Computed values

Crystal; Symmetry; Theory; Result; experiment
ZnNdSbO; P4/nmm, #129; DFT (r2SCAN); volume 20.8 Å³ per atom; -
PdY3; Pnma, #62; DFT (r2SCAN); calculated band gap 0.00 eV; band gap = 0 eV (metallic, no gap)